| Compound | Symmetry | System | experiment | Functional | Remark | Result |
|---|---|---|---|---|---|---|
| ZrCuSn | P-6m2 | - | - | DFT-PBEsol | - | mean atomic volume 18.4 Å³ per atom |
| monoclinic Ga3AlN3As | No. 6 | +1.2% isotropic strain within the (001) plane | - | DFT (r2SCAN) | - | electronic DOS in a window of about ±0.2 eV centered on the Fermi energy 0.033 states/eV per atom; elastic strain energy 3.434 meV atom⁻¹; avg. in-plane stress (+ = tension) 3.359 GPa |
| tetragonal Ti2NiGa | No. 123 | in the Sc2NiGa lattice | - | r2SCAN+rVV10 | - | computed VBM–CBM gap 0.00 eV |
| Gd3AlC | Pm-3m | - | - | DFT (LDA) | - | net magnetization 4.24 μB per atom |
| cubic Cs2AgRhF6 | No. 225 | - | - | DFT (r2SCAN) | - | CBM effective mass 0.97 m_e |
| face-centered cubic Ag | - | +1.5% isotropic strain within the (111) plane | unstrained Ag (Fm-3m): plasma energy 9.2 eV (Drude fit with constant interband permittivity), plasma energy 9.2 eV (optical constants), plasma energy 9.1 eV (Drude, interband term separate) | SCAN+rVV10 | - | electronic DOS in a window of about ±0.2 eV centered on the Fermi energy 0.262 states/eV per atom; mean carrier speed at the Fermi energy 14.58 10⁵ m/s; Drude plasma energy ħω_p averaged over directions 9.226 eV; intraband plasma frequency ωp (E ∥ ab) 9.191 eV; ħω_p,c 9.296 eV; direction-averaged ρλ 8.599 10⁻¹⁶ Ω m² |
| YNiB2 | Amm2 | at 2 GPa | - | rev-vdW-DF2 | - | mean atomic volume 13.3 Å³ per atom |
| K2CdSnBi2 | P3m1 | on the lattice of K2PbSnBi2 | - | HISS | - | electronic DOS in a window of about ±0.2 eV centered on the Fermi energy 0.103 states/eV per atom |
| TiNi2 | Cmcm | +2% uniaxial strain along [010] | - | hybrid DFT (HSE06) | - | lowest optical-branch frequency at the BZ center (negative for an imaginary mode) 83.65 cm^-1 |
| V2Ru3Zn | P4/mmm | - | - | r2SCAN+rVV10 | - | electronic DOS in a window of about ±0.4 eV centered on the Fermi energy 0.649 states/eV per atom |
| B19 VPt | - | - | VPt (P4/mmm): volume 14.08 Å³/atom (diffraction) | DFT (LDA) | - | mean atomic volume 13.5 Å³ per atom |
| RbAgF2 | R-3m | - | - | DFT-PBEsol | - | mean atomic volume 24.7 Å³ per atom |
| Zr2SnS2Se4 | P3m1 | - | - | rVV10 | doubtful: the gap is so narrow that the bands may be inverted | hole effective mass (harmonic mean over directions) 0.279 m_e |
| hexagonal Be5Zr | No. 191 | - | - | MS2 | - | mean atomic volume 10.3 Å³ per atom |
| rhombohedral ZnLaPtAu | No. 160 | in the MgLaPtAu lattice | - | DFT (r2SCAN) | - | ρλ perpendicular to the c-axis 12.60 10⁻¹⁶ Ω m²; ρ × λ parallel to the c axis 24.22 10⁻¹⁶ Ω m² |
| tetragonal Ni3Sb | No. 139 | - | Ni3Sb (δ, Pmmn): formation enthalpy -75.3 kJ/mol | vdW-DF-cx | - | formation enthalpy -0.16 eV/atom |
| monoclinic NbNi | No. 11 | - | - | DFT (r2SCAN) | - | lowest optical-branch frequency at the BZ center (negative for an imaginary mode) 95.57 cm^-1 |
| TiZrSSe3 | P3m1 | - | - | DFT-PBEsol | - | computed VBM–CBM gap 0.00 eV |
| trigonal Sn3NbGa2N2 | No. 156 | - | - | AM05 | - | electronic DOS in a window of about ±0.2 eV centered on the Fermi energy 0.431 states/eV per atom |
| hexagonal MgGeSe2 | No. 186 | - | - | hybrid DFT (HSE06) | - | computed direct band gap 2.600 eV |
| tetragonal Sc2InYN4 | No. 99 | - | - | DFT (r2SCAN) | - | formation enthalpy -1.55 eV/atom |
| trigonal TiMo2CN2 | No. 156 | - | - | WC | - | net magnetization 0.05 μB per atom |
| CoCrN2 | P63mc | on the lattice of CoMoN2 | - | PBEsol+SOC | - | net magnetization 0.57 μB per atom |
| Sr3CaSe8 | P2 | +2.4% uniaxial strain along [001] | - | SG4 | without LO-TO splitting | highest-frequency Γ mode without LO–TO splitting 232 cm^-1 |
| cubic HfAuAl | No. 216 | - | - | PBEsol+SOC | - | CBM effective mass 0.47 m_e |
| MgSiO3 post-perovskite | No. 63 | +1.12% shear deformation between [010] and [100] | - | rigid-ion Morse (force field) | - | elastic strain energy 0.119 meV atom⁻¹; shear component of the stress tensor 0.395 GPa |
| tetragonal BeZnGe2As4 | No. 82 | uniaxial strain ε = +0.5% along [110] | - | SevenNet-l3i5+D3(BJ) (machine-learned potential) | without LO-TO splitting | highest-frequency Γ mode without LO–TO splitting 514 cm^-1 |
| rhombohedral Hf2PdTe6 | No. 148 | - | - | PBEsol+DMFT | - | maximum dynamically screened moment of a d shell in the paramagnetic state 0.040 μB; maximum equal-time d-shell moment 0.834 μB; effective mass enhancement 1.015 |
| rhombohedral Nb2IrCo3 | No. 166 | - | - | HISS | - | computed VBM–CBM gap 0.00 eV |
| orthorhombic Sc2SiO5 | No. 36 | - | - | MACE-MPA-0 (machine-learned potential) | - | bulk modulus K 118 GPa |
| hexagonal Hf2Mn2Al3 | No. 191 | - | - | DFT (r2SCAN) | not the ground state | formation enthalpy -0.22 eV/atom |
| LiZnPtSn | F-43m | - | - | DFT (LDA) | - | single-crystal elastic constant C44 61.36 GPa; Poisson's ratio (Hill) 0.386 |